{"compound": "PdCrOSe", "space_group": "Pm", "method": "PET-OMat-S (machine-learned potential)", "remark": "doubtful: it relaxed to a cell whose proportions differ from the given one's by over 8%", "bulk modulus B [GPa]": 97}
{"compound": "cubic cesium hexaiodozirconate", "method": "PBE", "bulk modulus B [GPa]": 8}
{"compound": "Ni2RuSi6", "space_group": "I4/mmm", "method": "SevenNet-l3i5 (machine-learned potential)", "bulk modulus B [GPa]": 172}
{"compound": "ZrSe2 (zirconium(IV) selenide)", "space_group": "P-3m1", "method": "MACE-MPA-0+D3(BJ) (machine-learned potential)", "bulk modulus B [GPa]": 30}
{"compound": "B2 AlPd", "space_group": "Pm-3m", "method": "PET-OMat-S (machine-learned potential)", "bulk modulus B [GPa]": 148}
{"compound": "Sc3ZrN4", "space_group": "Pm-3m", "method": "r2SCAN", "bulk modulus B [GPa]": 229}
{"compound": "Mn3CoTe4", "space_group": "P-3m1", "method": "PET-OMat-S (machine-learned potential)", "remark": "not the ground state", "bulk modulus B [GPa]": 49}
{"compound": "NbN", "space_group": "I41md", "method": "SevenNet-l3i5 (machine-learned potential)", "bulk modulus B [GPa]": 266, "lab value": "NbN (hexagonal epsilon, P63/mmc): bulk modulus 373 GPa (ceramic, 300 K, ultrasonic measurements)"}